Task: estimate the GGA-PBE result for hexagonal Er₂CoGa₃ in P6₃/mmc.
Answer: lattice parameter a 8.704 Å and c-axis length 6.934 Å

Q: What does DFT-LDA give for γ-titanium monohydride in P4₂/mmc?
A: The lattice parameter a is 2.879 Å, the c-axis length is 4.545 Å, the calculated density is 4.309 g/cm^3, the ⟨dNN⟩ is 1.834 Å, the shortest Ti–neighbor distance in the first coordination shell is 1.834 Å and the distance from Ti to its farthest first-shell neighbor is 1.834 Å.

Task: estimate the PBE+D3(BJ) result for HfSTe in P3m1 (+2% uniaxial strain along [11-20]).
Answer: lattice parameter a 3.744 Å, c-axis length 6.217 Å, calculated density 7.357 g/cm^3, ⟨dNN⟩ 2.644 Å, shortest S–neighbor distance in the first coordination shell 2.529 Å and distance from S to its farthest first-shell neighbor 2.539 Å

Experiment gives Co2Ge (P63/mmc) a = 3.92, c = 5 Å (NiAs type) and a density of 8.91 g/cm³ (hexagonal, theoretical).
Task: estimate the GGA-PBE result for hexagonal dicobalt germanide in P6₃/mmc.
Answer: lattice parameter a 3.995 Å, c-axis length 5.000 Å, calculated density 9.152 g/cm^3 and ⟨dNN⟩ 2.371 Å

Task: estimate the GGA-PBEsol result for trigonal Al₃As₂Sb in P3m1 (-0.75% [11̄00] uniaxial strain).
Answer: lattice parameter a 4.099 Å, c-axis length 20.40 Å, calculated density 3.924 g/cm^3, ⟨dNN⟩ 2.503 Å, shortest As–neighbor distance in the first coordination shell 2.468 Å and distance from As to its farthest first-shell neighbor 2.500 Å

Q: What does GGA-PBE give for trigonal HfSiC₂ in P3m1?
A: The lattice parameter a is 3.314 Å, the c-axis length is 16.70 Å, the calculated density is 7.228 g/cm^3 and the ⟨dNN⟩ is 1.997 Å.

Q: What does PBE+U give for rhombohedral Cu₂Co₃MoO₈ in R3̄m?
A: The lattice parameter a is 6.015 Å and the c-axis length is 14.84 Å.

Q: What does GGA-PBEsol give for rhombohedral Mg₂TiGeO₆ in R3 (under biaxial strain of +1% in the (0001) plane)?
A: The lattice parameter a is 5.067 Å, the c-axis length is 13.67 Å, the calculated density is 4.344 g/cm^3, the ⟨dNN⟩ is 1.912 Å, the shortest Ge–neighbor distance in the first coordination shell is 1.862 Å and the distance from Ge to its farthest first-shell neighbor is 1.999 Å.

Q: What does GGA-PBE give for monoclinic Na₅Cl₃I₂ in C2/m (under biaxial strain of +0.5% in the (001) plane)?
A: The lattice parameter a is 14.17 Å, the b is 4.305 Å, the c-axis length is 10.53 Å, the calculated density is 2.825 g/cm^3, the ⟨dNN⟩ is 2.899 Å and the shortest Na–neighbor distance in the first coordination shell is 2.787 Å.

In the lab, Li2La2Ti3O10 (I4/mmm) shows a = 3.83, c = 26.56 Å (powder X-ray diffraction).
Task: estimate the GGA-PBEsol result for tetragonal Li₂La₂Ti₃O₁₀ in I4/mmm.
Answer: lattice parameter a 3.836 Å, c-axis length 26.25 Å, calculated density 5.118 g/cm^3, ⟨dNN⟩ 1.976 Å, shortest La–neighbor distance in the first coordination shell 2.511 Å and distance from La to its farthest first-shell neighbor 2.866 Å

Q: What does r2SCAN meta-GGA give for monoclinic BiNbTe₄ in P2₁/m?
A: The lattice parameter a is 6.853 Å, the b is 3.763 Å, the c-axis length is 14.63 Å, the calculated density is 7.152 g/cm^3, the ⟨dNN⟩ is 2.862 Å and the β (conventional cell) is 91.25 deg.

Task: estimate the GGA-PBEsol result for rhombohedral Li₂Mg₂CO in R3m.
Answer: lattice parameter a 3.668 Å, c-axis length 17.45 Å, calculated density 2.217 g/cm^3 and ⟨dNN⟩ 2.150 Å

Task: estimate the PBE+U result for tetragonal Cs₅Fe₂MnO₆ in I4̄2d.
Answer: lattice parameter a 8.976 Å and c-axis length 16.47 Å

Task: estimate the GGA-PBE result for HfZr4O10 in R-3m (at 3 GPa).
Answer: lattice parameter a 3.598 Å, c-axis length 44.07 Å, calculated density 7.093 g/cm^3, ⟨dNN⟩ 2.198 Å, shortest Hf–neighbor distance in the first coordination shell 2.177 Å and distance from Hf to its farthest first-shell neighbor 2.197 Å

Q: What does r2SCAN meta-GGA give for an ultrathin sheet of Sn₂S₃Se?
A: The lattice parameter a is 3.713 Å, the b is 6.423 Å, the ⟨dNN⟩ is 2.597 Å and the vertical height h between the lowest and highest atoms is 3.070 Å.

Task: estimate the r2SCAN meta-GGA result for monoclinic Pt₃NiGeSi₃ in Pm (+2% [001] uniaxial strain).
Answer: lattice parameter a 5.489 Å, b 3.531 Å, c-axis length 6.092 Å, calculated density 11.26 g/cm^3, ⟨dNN⟩ 2.407 Å and shortest Ge–neighbor distance in the first coordination shell 2.435 Å

Q: What does r2SCAN meta-GGA give for ZnCdGeSiO6 in R3 (+2% uniaxial strain along [0001])?
A: The lattice parameter a is 4.940 Å, the c-axis length is 14.71 Å, the calculated density is 6.002 g/cm^3, the ⟨dNN⟩ is 1.865 Å, the shortest Ge–neighbor distance in the first coordination shell is 1.853 Å and the distance from Ge to its farthest first-shell neighbor is 1.960 Å.

Task: estimate the GGA-PBEsol result for orthorhombic Sr₃LaTaAl₃O₁₂ in Amm2.
Answer: lattice parameter a 3.879 Å, b 10.83 Å, c-axis length 10.87 Å, calculated density 6.224 g/cm^3, ⟨dNN⟩ 2.043 Å and shortest O–neighbor distance in the first coordination shell 1.881 Å

Experiment gives unstrained Th3Ge2 (P4/mbm) a = 7.96, c = 4.167 Å (x-ray diffraction). Experiment gives unstrained Th3Ge2 (tetragonal, P4/mbm) a density of 10.48 g/cm³.
Task: estimate the r2SCAN meta-GGA result for Th3Ge2 in P4/mbm (-2.25% biaxial strain in the (001) plane).
Answer: lattice parameter a 7.818 Å, c-axis length 4.256 Å, calculated density 10.74 g/cm^3, ⟨dNN⟩ 2.910 Å, shortest Th–neighbor distance in the first coordination shell 3.081 Å and distance from Th to its farthest first-shell neighbor 3.575 Å

Q: What does GGA-PBE give for orthorhombic scandium orthoniobate in Cmmm (+1.5% [100] uniaxial strain)?
A: The lattice parameter a is 6.802 Å, the b is 6.922 Å, the c-axis length is 3.120 Å, the calculated density is 4.564 g/cm^3, the ⟨dNN⟩ is 2.019 Å and the shortest Nb–neighbor distance in the first coordination shell is 1.986 Å.

When ZrN (Fm-3m) is measured, a = 4.567 Å (NaCl type) and the density is 7.09 g/cm³ (fcc).
Task: estimate the GGA-PBEsol result for rock-salt zirconium(III) nitride.
Answer: lattice parameter a 4.554 Å, calculated density 7.399 g/cm^3, ⟨dNN⟩ 2.277 Å, shortest Zr–neighbor distance in the first coordination shell 2.277 Å and distance from Zr to its farthest first-shell neighbor 2.277 Å

Q: What does DFT-LDA give for orthorhombic HfTi₂VO₈ in Cmmm (under biaxial strain of -1.6% in the (010) plane)?
A: The lattice parameter a is 6.380 Å, the b is 6.540 Å, the c-axis length is 5.836 Å, the calculated density is 6.180 g/cm^3, the ⟨dNN⟩ is 1.908 Å and the shortest V–neighbor distance in the first coordination shell is 1.857 Å.

Task: estimate the GGA-PBE result for hexagonal TaCr₅N₆ in P6̄m2 (under biaxial strain of +1.5% in the (0001) plane).
Answer: lattice parameter a 2.787 Å, c-axis length 15.76 Å, calculated density 8.224 g/cm^3, ⟨dNN⟩ 2.065 Å, shortest Ta–neighbor distance in the first coordination shell 2.187 Å and distance from Ta to its farthest first-shell neighbor 2.187 Å

Experimentally, SrMoO3 (Pm-3m) has a = 3.975 Å (perovskite) and a density of 6.127 g/cm³ (cubic perovskite, theoretical density).
Q: What does GGA-PBE give for cubic SrMoO3 in Pm-3m?
A: The lattice parameter a is 3.995 Å, the calculated density is 6.030 g/cm^3 and the ⟨dNN⟩ is 2.163 Å.